{"formula": "Hf4PtCu", "sg": "#123", "xc": "SevenNet-0 (machine-learned potential)", "bulk modulus B [GPa]": 137}
{"formula": "SiC", "sg": "C2/m", "case": "-3.6% uniaxial strain along [100]", "xc": "HSE06 hybrid DFT", "calculated minimum vertical band gap [eV]": 1.383, "strain-induced change in total energy [meV/atom]": 19.80, "tension-positive uniaxial stress [GPa]": -16.50, "observed": "unstrained SiC (3C, F-43m): smallest direct gap 5.8 eV (X5v-X1c critical point transition, assigned with band calculation, reflectivity)"}
{"formula": "TiNbSe4", "sg": "#164", "xc": "rVV10", "calculated bandgap energy [eV]": 0.00}
{"formula": "W3Ru", "sg": "#71", "xc": "DFT-LDA", "near-Fermi-level density of states (DOS, window half-width ≈ 0.2 eV) [states/eV per atom]": 0.842, "Fermi-surface average of v_F [10⁵ m/s]": 4.142}
{"formula": "SiGe", "sg": "#146", "case": "at 7.5 GPa", "xc": "GFN1-xTB (tight binding)", "atomic volume [Å3/atom]": 19.5}
{"formula": "AgAlS2", "sg": "#156", "case": "+0.75% biaxial strain in the (11-20) plane", "xc": "DFT (PBEsol)", "strain-induced change in total energy [meV/atom]": 1.060, "average in-plane stress (tensile positive) [GPa]": 1.320}
{"formula": "YAlO3", "sg": "#74", "xc": "r2SCAN meta-GGA", "heat of formation [eV per atom]": -3.62, "observed": "YAlO3 (perovskite, Pnma): formation enthalpy -1813.4 kJ/mol (298 K)"}
{"formula": "Pb4STe3", "sg": "C2/m", "xc": "MS1", "remark": "doubtful: it includes the strain energy of another functional's geometry", "heat of formation [eV per atom]": -0.38}
{"formula": "Al2Si2O7", "sg": "#12", "xc": "DD-r2SCANH", "calculated bandgap energy [eV]": 9.48}
{"formula": "tetragonal LaVO4", "sg": "I41/amd", "xc": "r2SCAN meta-GGA", "lattice constant a [Å]": 7.462, "unit-cell parameter c [Å]": 6.549, "ρ [g/cm³]": 4.623, "mean distance to the closest neighbouring atom [Å]": 1.841, "avg. distance from La to its 8 NNs [Å]": 2.511, "observed": "a = 7.457, c = 6.548 Å (powder)"}
{"formula": "SrCaAu2Zn", "sg": "#44", "case": "-1% uniaxial strain along [001]", "xc": "DFT (PBEsol)", "atomic volume [Å3/atom]": 23.6}
{"formula": "CsGaS2", "sg": "#5", "case": "on the lattice of CsGaSe2", "xc": "HSE06+BSE", "ground-state direct-exciton binding energy [eV]": 1.138, "refractive index at 589 nm including excitonic effects": 2.033}
{"formula": "TiPtCu", "sg": "#129", "xc": "r2SCAN+SOC", "atomic volume [Å3/atom]": 14.5}
{"formula": "Ag3Ga", "sg": "#221", "xc": "MS-PBEl", "near-Fermi-level density of states (DOS, window half-width ≈ 0.2 eV) [states/eV per atom]": 0.320, "Fermi-surface average of v_F [10⁵ m/s]": 11.20}
{"formula": "MoWIrCu", "sg": "#22", "xc": "HISS", "atomic volume [Å3/atom]": 14.0}
{"formula": "NaLi2O9", "sg": "Imm2", "xc": "LAK", "near-Fermi-level density of states (DOS, window half-width ≈ 0.4 eV) [states/eV per atom]": 0.249}
{"formula": "ZnGaAlSO3", "sg": "P1", "xc": "HSE06 hybrid DFT", "atomic volume [Å3/atom]": 14.3}
{"formula": "AlBAsSb", "sg": "R3m", "xc": "PET-OMAD-S (machine-learned potential)", "C44 [GPa]": 34.17, "Poisson's ratio (Hill)": 0.328, "Vickers hardness H_V from an empirical formula [GPa]": 3.511, "v_L (polycrystal) [km/s]": 4.356, "isotropic aggregate V_S [km/s]": 2.205, "Debye temperature from elastic constants [K]": 269.5}
{"formula": "BeO", "sg": "#216", "xc": "DFT (PBEsol)", "calculated bandgap energy [eV]": 6.70, "observed": "BeO (P63mc): band gap 10.4 eV"}
{"formula": "ZrTiMo2S8", "sg": "#8", "xc": "r2SCAN+D3(BJ)", "atomic volume [Å3/atom]": 19.0}
{"formula": "gamma-P3N5", "case": "at 8 GPa", "xc": "HSE06+BSE", "ground-state direct-exciton binding energy [eV]": 0.490, "refractive index at 589 nm including excitonic effects": 2.309}
{"formula": "Ag2BC2", "sg": "#139", "xc": "HSE06 hybrid DFT", "C33 [GPa]": 38.93, "C44 [GPa]": 4.27, "Poisson's ratio (Hill)": 0.340}
{"formula": "CaCu", "sg": "#166", "xc": "SevenNet-l3i5 (machine-learned potential)", "heat of formation [eV per atom]": -0.12}
{"formula": "TiZr3O8", "sg": "#121", "xc": "r2SCAN meta-GGA", "ρ [g/cm³]": 5.615, "mean distance to the closest neighbouring atom [Å]": 1.981, "lattice constant a [Å]": 5.041, "unit-cell parameter c [Å]": 10.46, "average of the 4 shortest interatomic distances from the Ti site [Å]": 1.851}
{"formula": "Cs2HfF6", "sg": "#225", "xc": "r2SCAN meta-GGA", "heat of formation [eV per atom]": -3.74}
{"formula": "Zr6In2N", "sg": "#225", "xc": "WC", "calculated bandgap energy [eV]": 0.00}
{"formula": "Pb4CdS3Se2", "sg": "#160", "xc": "MACE-MPA-0 (machine-learned potential)", "remark": "without LO-TO splitting", "ω_max(Γ) [cm⁻¹]": 249}
{"formula": "Sr2CuAl", "sg": "#160", "xc": "HISS", "near-Fermi-level density of states (DOS, window half-width ≈ 0.2 eV) [states/eV per atom]": 0.774}
{"formula": "Zn2Cd2SeS2Te", "sg": "#8", "xc": "HISS", "calculated bandgap energy [eV]": 1.88}
{"formula": "Hf2Se", "sg": "#194", "xc": "HSE06 hybrid DFT", "near-Fermi-level density of states (DOS, window half-width ≈ 0.2 eV) [states/eV per atom]": 0.316}
{"formula": "ZnO2", "sg": "Pa-3", "xc": "r2SCAN50", "calculated minimum vertical band gap [eV]": 8.701}
{"formula": "Ta2NbWC3", "sg": "#160", "xc": "OFR2", "calculated bandgap energy [eV]": 0.00}